Pd₃Ca₂ (101) [P4/mbm] (d_slab = 10.7 Å) was studied in r²SCAN+SOC (remark: doubtful: it includes the strain energy of another functional's geometry), where its surface energy γ equals 1.0 J/m^2. Within r²SCAN+D3(BJ)+SOC, Zn₂Cd₃S₂Te₃ [R3m] (remark: doubtful: the gap is so narrow that the bands may be crossed or inverted) is found to have a calculated band-gap energy of 0.1 eV. CrNbTe₅ (001) [P2₁/m] (d_slab = 20.1 Å) was studied in r²SCAN, where its electronic density of states near the Fermi level (within about 0.2 eV) equals 0.256 states/eV per atom, its spin polarisation near the Fermi level equals 41.73 % and its largest local spin magnetic moment μ_spin equals 3.241 μB. Mercury replacing aluminum (Hg_Al) (site 4 of 6) in Al₃ScN₄ [P3m1] (substituted fraction x = 1/18) was studied in revTPSS, where its calculated largest eigenvalue gap in the neighborhood of the Fermi level equals 2.158 eV and its calculated energy of the lowest unoccupied state relative to the highest occupied state equals 0.000 eV. Aluminum replacing tin (Al_Sn) in SnMo₃S₆Se₂ [P3m1] (substituted fraction x = 1/4) was studied in r²SCAN+rVV10, where its electronic density of states near the Fermi level (within about 0.4 eV) equals 0.097 states/eV per atom. GaCsP [Immm] was studied in r²SCAN+D3(BJ)-ATM+SOC, where its electronic density of states near the Fermi level (within about 0.2 eV) equals 0.221 states/eV per atom. A neutral missing arsenic atom (v_As) (site 2 of 2) in La₆As₃TeSe₂ [P1̄] (36-atom host supercell) was studied in r²SCAN, where its mean outward relaxation of the nearest neighbours around the defect equals 0.082 Å and its maximum host-atom displacement equals 0.109 Å. Within OFR2, sodium replacing hafnium (Na_Hf) in HfCo₂Si₂ [I4/mmm] (substituted fraction x = 1/5) is found to have an electronic density of states near the Fermi level (within about 0.4 eV) of 0.495 states/eV per atom. Within r²SCAN, Co₄TaTi₅ (110) [P4/mmm] (d_slab = 6.3 Å) (remark: doubtful) is found to have a mean nearest-neighbour distance of 2.514 Å, a height difference between the highest and lowest nuclei in the film of 4.360 Å and a shortest interatomic distance d_min of 2.390 Å. Within r²SCAN+rVV10, PtCoW₂ (100) [I4/mmm] (d_slab = 7.5 Å) is found to have a surface energy γ of 3.6 J/m^2. As measured, Ga2MnSe4 (I-4) has an ordered moment of 4.8 μB (for Mn, neutron powder diffraction at 4.2 and 3 K). defect chalcopyrite Ga₂MnSe₄ was studied in GGA-PBEsol, where its largest local spin magnetic moment μ_spin equals 4.185 μB. The (110) surface of RbPS3 [Immm] (5.4 Å film) was studied in TASK, where its ionization potential equals 5.5 eV. Within MS1, a neutral missing oxygen atom (v_O) (site 2 of 4) in Nb₇SrO₉ [P4/mmm] (34-atom host supercell) is found to have an electronic density of states near the Fermi level (within about 0.4 eV) of 0.298 states/eV per atom. Within DFT-LDA, the (100) surface of WPt4Cu3 [I4/mmm] (3.9 Å film) is found to have an electronic density of states near the Fermi level (within about 0.2 eV) of 0.811 states/eV per atom. Tellurium replacing antimony (Te_Sb) in LaGaSbBi [C222₁] (10% Te substitution) was studied in r²SCAN, where its a equals 4.486 Å, its unit cell dimension b equals 23.17 Å, its cell parameter along the c axis equals 4.488 Å, its average bond length at the dopant site (2 nearest neighbors) equals 3.007 Å and its ΔV_atom/V_atom equals 0.103 %. Within HSE, CuAgScY (110) [P4mm] (d_slab = 4.8 Å) is found to have a calculated band-gap energy of 0.0 eV. Rh₂AgIr₄ [Amm2] was studied in GGA-PBEsol, where its volume per atom equals 14 Å^3/atom. Antimony replacing tin (Sb_Sn) in Si₄Ge₃Sn [C2] (substituted fraction x = 1/6) was studied in GGA-PBEsol (remark: doubtful), where its substitutional energy equals 0.3 eV. Within r²SCAN+D3(BJ), NbHf₂Te₂ [I4/mmm] is found to have a calculated band-gap energy of 0.0 eV. The (100) surface of YPtAg2 [I4/mmm] (8.0 Å film) was studied in r²SCAN, where its calculated band-gap energy equals 0.0 eV. The (100) surface of Tl2ZnSnSe4 [I-42m] (4.0 Å film) was studied in r²SCAN, where its calculated lowest direct band-gap energy E_dir equals 1.307 eV. A (100) film of Y2Ge3N4O3 (about 8 Å thick (on the ordered crystal's own axes), with P for the outermost N) was studied in r²SCAN, where its ionization potential equals 5.5 eV. A 2D sheet of MoZnO₄ [C2/c] (2 monolayers) was studied in r²SCAN, where its CBM depth below vacuum equals 4.9 eV. Within HSE, lithium replacing magnesium (Li_Mg) in AlYMgGe₂ [P3m1] (25% Li substitution) is found to have an electronic density of states near the Fermi level (within about 0.4 eV) of 0.162 states/eV per atom.